Computed values

We ran GGA-PBE on Fe (I4/mmm) (-0.5% biaxial strain in the (001) plane) and found that its strain normal to the (001) plane is 0.387 %.
When zincblende zinc telluride (uniaxially strained by -4.5% along [110]) is calculated with GGA-PBEsol, the lowest optical phonon at the zone centre (negative if imaginary) is 184.8 cm⁻¹.
We ran GGA-PBEsol on Nb2Zr4CN5 (P-3m1) and found that its volume is 11.4 Å³/atom.
We ran DFT-LDA on B2 AuZn (Pm-3m) and found that its bulk modulus is 163 GPa. Experiment gives it a bulk modulus of 138.4 GPa (single crystal, from measured elastic constants).
When a two-dimensional (2D) nanosheet of lead sulfide is calculated with HSE (remark: doubtful), the ionization energy is 7.41 eV.
We ran revTPSS on MoCrO6 (P2_1/m) and found that its hole mass (harmonic mean over directions) is 1.956 m_e.
We ran PBE+D3(BJ) on rocksalt cesium iodide (+3% equibiaxial strain in (111)) and found that its theoretical smallest direct gap is 3.932 eV. Experimentally, unstrained CsI (B2 (CsCl-type), Pm-3m) has a band gap of 6.3 eV.
When Al7GaN8 (Cm) is calculated with GGA-PBEsol, the shortest distance from Al to its first shell of neighbours is 1.883 Å and the longest distance from Al to its first shell of neighbours is 1.910 Å.
When TaZrC2 (P4/mmm) is calculated with LAK, the energy of formation is -0.82 eV/atom.
We ran GGA-PBE on Sn6Mn6Hf (P6/mmm) (+0.75% equibiaxial strain in (0001)) and found that its density of states within about 0.4 eV of the Fermi level is 0.564 states/eV per atom, its spin polarisation near the Fermi level is -4.66 %, its largest spin moment on one atom is 2.370 μB, its energy relative to the unstrained cell is 1.526 meV/atom and its mean in-plane stress, positive in tension is 1.986 GPa. Experiment gives unstrained Sn6Mn6Hf (P6/mmm) an ordered moment of 2.18 μB (for Mn, at 2 K, by neutron diffraction).
When alpha-cesium lead bromide is calculated with GGA-PBEsol, the volume is 40.6 Å³/atom. When CsPbBr3 (Pm-3m) is measured, the volume is 40.45 Å³/atom (diffraction).
When HfIn8SiO16 (P-1) (at a pressure of 6 GPa) is calculated with GGA-PBEsol (remark: doubtful), the hole mass (harmonic mean over directions) is 3.937 m_e.
We ran DFT-LDA on Cd2SeTe (R3m) and found that its elastic constant C33 is 81.69 GPa, its elastic constant C44 is 12.38 GPa, its Poisson's ratio (Hill average) is 0.375, its longitudinal speed of sound in a polycrystal is 3.489 km/s, its transverse speed of sound in a polycrystal is 1.561 km/s and its elastic Debye temperature is 168.2 K.
When GeSc2Se2Te2 (I-4m2) is calculated with r²SCAN, the energy of formation is -1.09 eV/atom.
We ran Tersoff (force field) on zinc-blende SiGe (F-43m) and found that its transverse speed of sound in a polycrystal is 3.807 km/s and its elastic Debye temperature is 453.0 K.
We ran GGA-PBE on CoRh (P-6m2) and found that its lattice constant a is 2.660 Å, its lattice constant c is 4.199 Å, its density is 10.45 g/cm³, its mean distance to the nearest neighbour is 2.601 Å, its shortest distance from Rh to its first shell of neighbours is 2.601 Å and its longest distance from Rh to its first shell of neighbours is 2.660 Å.
We ran GGA-PBEsol on TaRuSr2O6 (P4/mmm) and found that its density of states within about 0.2 eV of the Fermi level is 0.277 states/eV per atom, its spin polarisation near the Fermi level is -31.39 % and its largest spin moment on one atom is 0.754 μB.
We ran GGA-PBE on Er2DyCo3Al8 (Immm) and found that its lattice constant a is 4.172 Å, its lattice constant b is 9.703 Å and its lattice constant c is 12.12 Å.
We ran r2SCAN+D3(BJ)-ATM+SOC on GaCuCl4 (P2/m) (remark: doubtful: it includes the strain energy of another functional's geometry) and found that its energy of formation is -1.04 eV/atom.
When sodium chloride (P6_3/mmc) (initial structure: P-62m) is calculated with PET-OMat-S+D3(BJ) (machine-learned potential), the energy of formation is -2.02 eV/atom. Experiment gives NaCl (phase not stated) a formation enthalpy of -411 kJ/mol (from Born-Haber cycle sum).
We ran RPBE on NiCoGeSi (Pm) and found that its volume is 13.1 Å³/atom.
We ran r²SCAN on TiKH3 (Pm-3m) (remark: not the ground state) and found that its net moment is 0.00 μB/atom.
When SnMn3N (R-3m) is calculated with MACE-MPA-0 (machine-learned potential) (remark: doubtful), the energy of formation is -0.22 eV/atom.
When a two-dimensional (2D) nanosheet of ZrHf2S4Se2 (uniaxial strain ε_xx = +1.6%, x ∥ shortest lattice vector) is calculated with GGA-PBEsol, the electron affinity is 5.14 eV.